Within GGA-PBEsol, Cd2Mg2Se3Te in P3m1, #156 is found to have a Debye temperature from elastic constants of 189.3 K. Within PBE+D3(BJ), GaIn2N2As in Imm2, #44 (remark: doubtful) is found to have a Debye temperature from elastic constants of 346.9 K. ordered Hf0.5Ti0.5N in P4/mmm, #123 (in the unit cell of HfZrN2) was studied in GGA-PBE, where its Debye temperature from elastic constants equals 548.9 K. Within GGA-PBEsol, nickel monoaluminide (NiAl) in R-3m, #166 is found to have a Debye temperature from elastic constants of 489.9 K. Experiment gives Fe2Ni (alloy, Fm-3m) a Debye temperature of 372.7 K (from elastic constants, from ultrasonic elastic constants at 298 K). Fe2Ni in Fm-3m, #225 was studied in RPBE, where its Debye temperature from elastic constants equals 162.5 K. Within LDA, Li2SO3 in Cc, #9 is found to have a Debye temperature from elastic constants of 547.8 K. GaAlPN in Pm, #6 was studied in GGA-PBEsol (remark: doubtful), where its Debye temperature from elastic constants equals 561.1 K. TiTaC2 in P4/mmm was studied in r²SCAN, where its Debye temperature from elastic constants equals 721.4 K. ordered In0.75Al0.25N in Pm, #6 was studied in PET-OMat-S (machine-learned potential), where its Debye temperature from elastic constants equals 446.4 K. Measurements on Ru (P63/mmc) find a Debye temperature of 580 K (A3). Within r²SCAN, ruthenium metal (Ru) is found to have a Debye temperature from elastic constants of 573.5 K. Measurements on HfN (NaCl type, Fm-3m) find a Debye temperature of 291 K (298 K, diffraction, X-ray Debye-Waller factors). Within SevenNet-0 (machine-learned potential), WC-type hafnium mononitride is found to have a Debye temperature from elastic constants of 411.1 K. CdHgZn2S4 in P3m1 (P3m1 order with 30% unlike pairs) was studied in SevenNet-l3i5 (machine-learned potential), where its Debye temperature from elastic constants equals 224.8 K.